At the PET-OMat-S (machine-learned potential) level, delafossite CuInO2 (R-3m) (-1% biaxial strain in the (10-10) plane) shows an atomic volume of 14.1 Å3/atom. In experiments on unstrained CuInO2 (R-3m), the volume is 13.60 Å³/atom (diffraction).
At the DFT-PBE level, Hf2Nb3SiCN3 (Imm2, no. 44) shows an atomic volume of 12.7 Å3/atom.
According to DFT-PBEsol, AgLaNb2O7 (I-4m2, no. 119) (external pressure of 2.5 GPa) has an atomic volume of 14.1 Å3/atom. When AgLaNb2O7 (I41/acd) at ambient pressure is measured, the volume is 14.63 Å³/atom (diffraction).
At the MACE-MPA-0 (machine-learned potential) level, ScInAlN3 (P3m1, no. 156) shows an atomic volume of 11.0 Å3/atom.
According to DFT-PBE, Ir3Ni5Ge2Si6 (Pm) has an atomic volume of 13.6 Å3/atom.
At the AM05 level, defect chalcopyrite ZnIn2Te4 shows an atomic volume of 33.2 Å3/atom.
According to DFT-PBE, B1 TaC (-1% [111] uniaxial strain) has an atomic volume of 11.2 Å3/atom. Experiment gives unstrained TaC (Fm-3m) a volume of 11.04 Å³/atom (diffraction).
According to PET-MAD-S 1.6 (machine-learned potential), CsHgBr3 (Pm-3m, no. 221) has an atomic volume of 35.0 Å3/atom. When it is measured, the volume is 38.42 Å³/atom (diffraction).